First-principles data

According to r²SCAN+U, Ga3MoO6 [Cm, no. 8] has a magnetic moment per atom of 0.00 μB per atom. At the HSE level, A-type Tm2O3 (remark: 4f levels left out) shows a calculated minimum direct energy gap of 6.08 eV. As measured, Tm2O3 (Ia-3) has a band gap of 5.4 eV (optical edge). According to BEEF-vdW, CaMgZnN2 [P3m1] has an atomic volume of 13.1 A^3/atom. At the GGA-PBE level, Sc3Ti(BO3)4 [R32, no. 155] shows a theoretical density of 3.38 g/cm^3, a decomposition energy (negative if stable) of 100 meV/atom and an atomization energy per atom of 6.83 eV atom⁻¹. According to r²SCAN+rVV10, MgAl2Se4 [P-3m1, no. 164] has an atomic volume of 23.9 A^3/atom. At the r²SCAN level, Mn3Fe2O2F8 [P-42_1m, no. 113] shows a maximum local magnetic moment of 4.19 Bohr magnetons, a magnetic polarization J of 0.00 T and a min(E_non-FM) − EFM of -127 meV per magnetic atom. According to r²SCAN+rVV10, dolerophanite (Cu2O(SO4)) has a theoretical density of 4.25 g/cm^3, a decomposition energy (negative if stable) of 23 meV/atom and an atomization energy per atom of 4.32 eV atom⁻¹. Experimentally, it has a density of 4.171 g/cm³ (dolerophanite, 298 K, X-ray diffraction). According to r²SCAN+D4, GeAs [P6_3mc, no. 186] has an atomic volume of 23.1 A^3/atom. According to HSE06+D3, Pd3IBr5 [P1] has a formation energy per atom of -0.34 eV atom⁻¹. According to r²SCAN, Co2NiPt [P4/mmm, no. 123] has a maximum local magnetic moment of 2.12 Bohr magnetons, a magnetic polarization J of 1.24 T, a Fermi-level spin polarization magnitude of 56 % and a min(E_non-FM) − EFM of 114 meV per magnetic atom. According to r²SCAN+rVV10, DyB3O6 [R-3, no. 148] has a formation energy per atom of -2.92 eV atom⁻¹. At the r²SCAN+rVV10 level, BaPb(CO3)2 [R3m] shows a magnetic moment per atom of 0.00 μB per atom. At the HSEsol level, TlCaI3 [Imma, no. 74] shows a calculated energy gap of 3.61 eV. At the r²SCAN fit to orders, Monte Carlo level, AgCo2SeCl3 [P222_1, no. 17] (transition: Néel) shows a Néel temperature TN from a fit to the energies of magnetic orderings of 114 K. According to r²SCAN, TaBe2C2 [P-3m1, no. 164] has an incompressibility of 263 GPa. At the r²SCANh level, HgMoO4 [C2/c, no. 15] shows a magnetic moment per atom of 0.00 μB per atom. According to HSE, CuAlGeSe4 [I-4] has an atomic volume of 24.1 A^3/atom. According to r²SCAN+rVV10, La2InTe4 [I-42d, no. 122] has a calculated energy gap of 0.00 eV. According to r²SCAN+rVV10, MnFe3Se4 [I-42m, no. 121] has a maximum local magnetic moment of 4.15 Bohr magnetons, a magnetic polarization J of 0.06 T and a min(E_non-FM) − EFM of -264.6 meV per magnetic atom. At the r²SCAN+rVV10 level, MnBr3 [P-31m] shows a theoretical density of 4.53 g/cm^3, an atomization energy per atom of 2.89 eV atom⁻¹ and a density of states at the Fermi energy of 0.96 per eV per atom. According to HSE, HfTeSe [P3m1, no. 156] has a calculated energy gap of 0.30 eV. At the r²SCAN+D4 level, Ag2S [P4_2/nnm, no. 134] shows a theoretical density of 6.03 g/cm^3 and a decomposition energy (negative if stable) of 63 meV/atom. When Ag2S (P21/c) is measured, the density is 7310 kg/m³. At the GGA-PBE level, La2HSe2Cl [Ibam] shows an atomic volume of 23.3 A^3/atom. At the r²SCAN level, Fe2PtGe [F-43m, no. 216] shows a maximum local magnetic moment of 3.07 Bohr magnetons, a magnetic polarization J of 1.24 T, a Fermi-level spin polarization magnitude of 9 % and a min(E_non-FM) − EFM of 82 meV per magnetic atom. According to r²SCAN, GaAlP2 [R3m] has a formation energy per atom of -0.63 eV atom⁻¹. At the r²SCAN+rVV10 level, Ca3CrS4 [Cmce, no. 64] shows a formation energy per atom of -2.04 eV atom⁻¹. At the r²SCAN+rVV10 level, SrAuTeF [Cmme, no. 67] shows a formation energy per atom of -2.09 eV atom⁻¹. According to HSE, CrTaO4 [Cmmm, no. 65] has a decrease in HSE06 Eg on switching to the FM configuration of 0.44 eV and a HSE06 band gap Eg for ferromagnetic ordering of 2.24 eV. According to optB86b-vdW, K2PtTe2 [Immm, no. 71] has an atomic volume of 31.9 A^3/atom. At the HSE level, scheelite-type LaAsO4 shows a calculated energy gap of 6.28 eV. According to r²SCAN, BaZrO3 [Imma] has an atomic volume of 14.9 A^3/atom. As measured, BaZrO3 (Pm-3m) has a volume of 14.73 Å³/atom (diffraction). According to a study of an altermagnet's splitting in HSE06 (with r²SCAN's k-mesh correction), LiCuF4 [I4_1md, no. 109] has an average altermagnetic splitting ⟨ΔE⟩ from HSE06 of 0.038 eV.